DFT results

crystal & symmetry & observed & theory & remark & longitudinal sound speed in the polycrystalline material [km/s] & shear sound speed (polycrystalline) [km/s] & Θ$_{D}$ (elastic) [K] \\
\hline
InAl3As3Sb & Cm & - & PBEsol & - & 4.901 & 2.728 & 307.1 \\
orthorhombic Y$_{3}$ScIn$_{2}$N$_{6}$ & Pmmm & - & PBEsol & - & 7.096 & 4.218 & 586.8 \\
cubic perovskite calcium metastannate & Pm$\bar{3}$m & CaSnO3 (orthorhombic, Pnma): longitudinal speed of sound = 6.97 km/s (polycrystal), transverse speed of sound = 4.02 km/s (polycrystal) & PW91 & - & 7.155 & 4.048 & 565.9 \\
trigonal SrBiSbO$_{6}$ & P312 & - & PBEsol & - & 4.772 & 2.561 & 343.5 \\
Y$_{2}$ZnS$_{4}$ thiospinel & - & - & PBEsol & - & 5.407 & 2.781 & 326.6 \\
cubic Co$_{3}$Au & Pm$\bar{3}$m & - & EAM (force field) & - & 4.458 & 2.079 & 299.4 \\
ZrTiRe4 & P63mc & - & PBEsol & - & 4.990 & 2.199 & 290.3 \\
monoclinic GaAl$_{5}$Sb$_{4}$As$_{2}$ & Pm & - & PET-MAD-S 1.6 (machine-learned potential) & - & 4.770 & 2.720 & 299.7 \\
trigonal In$_{3}$Al$_{2}$GaN$_{6}$ & P31m & - & PET-OMAD-S (machine-learned potential) & - & 6.514 & 3.435 & 485.1 \\
Ni (nickel) & - & longitudinal speed of sound = 6.04 km/s (polycrystal, 295 K), transverse speed of sound = 2990 m/s (polycrystal, unmagnetized), Debye temperature = 375 K (coarse-grained) & MACE-MPA-0 (machine-learned potential) & - & 6.195 & 3.261 & 489.3 \\
cubic LiGaGe & F$\bar{4}$3m & - & r2SCAN & - & 4.947 & 3.031 & 382.4 \\
In5GaSbPAs4 & Pm & - & MACE-MPA-0 (machine-learned potential) & - & 3.884 & 2.016 & 218.1 \\
monoclinic Nb$_{2}$Mo$_{2}$SeS$_{5}$ & Pm & - & GFN1-xTB (tight binding) & - & 4.720 & 2.772 & 352.9 \\
triclinic Ga$_{3}$Al$_{5}$Sb$_{7}$As & P1 & - & PET-OMat-S+D3(BJ) (machine-learned potential) & - & 4.483 & 2.520 & 274.2 \\
cubic ordered Li$_{2}$Se$_{0.25}$S$_{0.75}$ & Pm$\bar{3}$m & - & PBEsol & - & 6.361 & 3.945 & 517.5 \\
InAs (indium monoarsenide) & - & longitudinal speed of sound = 4.2 km/s, transverse speed of sound = 2.35 km/s, Debye temperature = 251 K (zincblende, 0 K, from elastic constants) & PBEsol & doubtful: the k-mesh, or the interpolation on it, may be too coarse & 3.806 & 1.831 & 201.2 \\